LaPdSi (P-6m2) by MACE-MPA-0 (machine-learned potential) → B0 73 GPa
YZn2AlGa (F222, #22) by BLYP → density of states within about 0.4 eV of the Fermi energy 0.288 states/eV per atom
rock-salt MgSe (Fm-3m, #225), ε_biax = +3% in the (110) plane by PBEsol → frequency of the lowest Γ-point optical mode (negative values denote imaginary frequencies) 132.6 cm^-1, ⟨ε∞⟩ 6.781, orientationally averaged refractive index in the long-wavelength limit 2.604 [measured: unstrained MgSe (rock salt, Fm-3m): electronic permittivity 5.9, refractive index 2.44 (at 589 nm)]
Ba2CoGe (Cm, #8) by HSE06 (remark: doubtful) → net spin moment 0.48 Bohr magnetons per atom
YPdAu4 (F-43m) by HSE06 → B0 131 GPa
Al2O3 (C2/m, #12) by r2SCAN (remark: without LO-TO splitting) → maximum zone-center phonon frequency (no LO-TO splitting) 879 cm^-1 [measured: Al2O3 (corundum, R-3c): highest zone-centre phonon 751 cm⁻¹ (ceramic, Raman backscattering)]
InAl2P3 (Cc) by SOGGA11-X → calculated band-gap energy 4.09 eV
Ga3AlPAs3 (Pmm2), -1.5% biaxial strain in the (001) plane by PBEsol (remark: doubtful) → ⟨ε∞⟩ 11.70, orientationally averaged refractive index in the long-wavelength limit 3.421
D022 TaPt3 (I4/mmm, #139) by r2SCAN → frequency of the lowest Γ-point optical mode (negative values denote imaginary frequencies) 111.4 cm^-1
SrAu2GeSn (Imm2, #44) by PBEsol → frequency of the lowest Γ-point optical mode (negative values denote imaginary frequencies) 35.75 cm^-1
RhZnSn (F-43m, #216) by PET-OMAD-S (machine-learned potential) → volume 18.4 Å3/atom
Cl3F (Cmc21, #36), pressure: 8 GPa by PET-OMAD-S+D3(BJ) (machine-learned potential) → volume 16.5 Å3/atom